DFT results

| Formula | Symmetry | System | Functional | Remark | Result | experimental value |
|---|---|---|---|---|---|---|
| CdSbS2Br | C2/m | - | r²SCAN | - | density ρ 4.980 g/cc; average nearest-neighbour interatomic distance 2.605 Å; unit-cell parameter a 13.06 Å; cell length b 3.943 Å; length of lattice vector c 9.799 Å; lattice parameter β (conventional cell) 91.60 ° | a = 12.938 Å (293.15 K, X-ray diffraction, on the paper's own axes) |
| Sr₂Pd₂In | C2/c | - | rev-vdW-DF2 | - | electronic density of states near the Fermi level (within about 0.2 eV) 0.422 states/eV per atom | - |
| 3R-MoSSe | R3m | - | PET-OMAD-S (machine-learned potential) | doubtful: it includes the strain energy of another functional's geometry | heat of formation -0.8 eV/atom | - |
| B2 AuZn | Pm-3m | -3.6% biaxial strain in the (001) plane, other dimensions held | GGA-PBEsol | without LO-TO splitting | highest optical phonon frequency at Γ 184 cm^-1 | - |
| w-BN | P63mc | +1.5% uniaxial strain along [0001] | MACE-MPA-0 (machine-learned potential) | - | atomic volume 6 A^3/atom | unstrained BN (F-43m): volume = 5.91 Å³/atom (diffraction) |
| V₂PtNiSi₄ | Pm | - | PET-OMat-S (machine-learned potential) | - | min. optical phonon freq. at Γ (imag. as negative) 120.2 cm^-1 | - |
| Pb₃ZrHf₂O₉ | P4/mmm | - | HSE | - | calculated bandgap energy 3.5 eV | - |
| PtCo | R3̄m | using the RuCo cell parameters | GGA-PBEsol | - | net spin moment 0.0 μB/atom | unstrained PtCo (CuAu type, P4/mmm): saturation moment per atom = 1 μB (0 K, ordered state) |
| t-zirconium dioxide | - | - | r²SCAN | - | atomic volume 11 A^3/atom | volume = 11.13 Å³/atom (diffraction) |
| Ga₆P₃As₂Sb | P3m1 | - | GFN1-xTB (tight binding) | - | min. optical phonon freq. at Γ (imag. as negative) 26.69 cm^-1 | - |
| YGa₅N₆ | C2/m | - | PET-OMat-S (machine-learned potential) | - | heat of formation -0.3 eV/atom | - |
| Zr2W3N5 | R-3m | - | SCAN | - | electronic density of states near the Fermi level (within about 0.2 eV) 0.490 states/eV per atom | - |
| CaLa₂HfZn₄ | R3̄m | +2% uniaxial strain parallel to [0001] | GGA-PBEsol | - | unit-cell parameter a 5.004 Å; length of lattice vector c 25.28 Å; density ρ 6.888 g/cc; average nearest-neighbour interatomic distance 2.988 Å; shortest Ca–neighbor distance in the first coordination shell 3.177 Å; first-shell Ca bond distance (max.) 3.569 Å | - |
| Ba2LaTaO6 | P4/mmm | - | r²SCAN | - | atomic volume 17 A^3/atom | - |
| Mg2Zn3O5 | R3m | - | MACE-MPA-0 (machine-learned potential) | - | min. optical phonon freq. at Γ (imag. as negative) 61.82 cm^-1 | - |
| Pb2ZrTiO6 | P4mm | -2% uniaxial strain along [001] | HSE03 | - | calculated bandgap energy 3.5 eV | - |